Simulation summary

Within r2SCAN+rVV10, trigonal HfTeS (P3m1, #156) is found to have a V/N of 26.6 Å³ per atom.

NaAlH4 (I41/a) was studied in DFT-PBE, where its V/N equals 11.6 Å³ per atom. In experiments on it, the volume is 11.92 Å³/atom (diffraction).

trigonal BiCu3I6 (P-31m, #162) was studied in r2SCAN+rVV10, where its V/N equals 32.4 Å³ per atom.

Within DFT (r2SCAN), tetragonal Ba2CuO2F2 (I4/mmm, #139) is found to have a V/N of 16.8 Å³ per atom.

tetragonal TbMnSi (P4/nmm, #129) was studied in DFT (r2SCAN), where its V/N equals 19.4 Å³ per atom. Experiment gives it a volume of 19.09 Å³/atom (diffraction).

rhombohedral Ca2Ni3F12 (R-3, #148) was studied in r2SCAN+U, where its V/N equals 12.7 Å³ per atom.

Within hybrid DFT (HSE06), TlAuI2 (R-3m) is found to have a V/N of 56.0 Å³ per atom.

Within DFT-PBE, tetragonal EuCuBeSi2 (P4/nmm, #129) is found to have a V/N of 15.8 Å³ per atom.